formula	space group	case	method	remark	result	lab value
Co$_3$Mn	P2/m, #10	-	DFT-PBEsol	-	average DOS within approximately ±0.2 eV of the Fermi level 1.223 states/eV per atom; Fermi-surface average of v$_F$ 2.365 10⁵ m/s; spin polarization around the Fermi energy -49.81 %; maximum site-projected spin moment 2.911 μB	Co0.75Mn0.25 (alloy, Fm-3m): ordered moment 0.6 μB (for Co, average moment)
Sn$_2$Nb	Fddd, #70	-	WC	-	average DOS within approximately ±0.4 eV of the Fermi level 0.514 states/eV per atom	-
Pb2TiHfO6	Amm2	-	DFT-PBEsol	-	lowest optical-branch frequency at the BZ center (negative for an imaginary mode) -70.72 1/cm; ⟨ε$_∞$⟩ 6.700; long-wavelength refractive index n$_∞$ averaged over polarisation directions 2.588	-
TiCoLu$_2$O$_6$	Fm-3m, #225	-	LDA (VWN)	-	computed energy gap 0.00 eV	-
SnSSe	-	freestanding sheet	DFT-PBE	doubtful	ionisation energy 6.40 eV	-
Al$_8$Cu$_3$Ni	C2, #5	-	DFT-PBE	-	volume 14.7 Å^3/atom	-
NiGdO$_3$	Pm-3m, #221	at 3 GPa	DFT-PBEsol	-	maximum site-projected spin moment 6.772 μB	-
VCdO$_3$	Cmmm, #65	-	revTPSS	doubtful	directional harmonic mean hole mass ⟨1/m$_h$*⟩⁻¹ 1.494 m0	-
CdSnO2	P4/nmm	at 1.5 GPa	r²SCAN+rVV10	-	volume 15.3 Å^3/atom	-
BaCd2PAs	P4mm	-	PET-OMat-S+D3(BJ) (machine-learned potential)	-	volume 29.5 Å^3/atom	-
ZnHgS$_2$	P6$_3$mc, #186	+1.6% uniaxial strain along [11-20]	WC	without LO-TO splitting	highest-frequency Γ mode without LO–TO splitting 338 1/cm	-
CuPb$_2$O$_3$	Immm, #71	-	MACE-MPA-0 (machine-learned potential)	-	formation energy -0.94 eV atom⁻¹	-
Mg2SnBr6	-	sheet, -0.8% biaxial strain in its plane	r²SCAN+rVV10	-	ionisation energy 6.38 eV	-
GaScSb$_2$	P3m1, #156	-	RPBE	-	computed energy gap 0.53 eV	-
Pb2Hf2N3F3	Pmmm	at 12 GPa	DFT-HSE06	-	computed energy gap 0.24 eV	-
Li$_3$AgH$_8$N$_4$	I-4, #82	-	PET-OMAD-S (machine-learned potential)	without LO-TO splitting	highest-frequency Γ mode without LO–TO splitting 3375 1/cm	-
Si$_8$CGe$_7$	C2, #5	-0.75% biaxial strain in the (001) plane	DFT-PBEsol	doubtful: the gap is so narrow that the bands may be inverted	directional harmonic mean hole mass ⟨1/m$_h$*⟩⁻¹ 0.205 m0	-
CoPtFe$_2$	I4/mmm, #139	-	EAM (force field)	without LO-TO splitting	highest-frequency Γ mode without LO–TO splitting 268 1/cm	-
Al6P5As	C222	-	PET-OMAD-S (machine-learned potential)	without LO-TO splitting	highest-frequency Γ mode without LO–TO splitting 438 1/cm	-
AlInO$_3$	C2/m, #12	-	DFT-PBEsol	-	formation energy -2.36 eV atom⁻¹	-
Si4C3Ge	P3m1	-	rev-vdW-DF2	-	volume 13.4 Å^3/atom	-
AlBAsSb	R3m, #160	-0.75% biaxial strain in the (0001) plane	PBE+D3(BJ)	-	volume 20.7 Å^3/atom	-
IrMo	R-3m, #166	-	SevenNet-0 (machine-learned potential)	-	volume 15.1 Å^3/atom	IrMo (Pmma): volume 14.64 Å³/atom (diffraction)
Ni$_4$GeSi$_3$	Pm, #6	at 4 GPa	GFN1-xTB (tight binding)	doubtful: it relaxed to a cell whose proportions differ from the given one's by over 8%	volume 13.3 Å^3/atom	-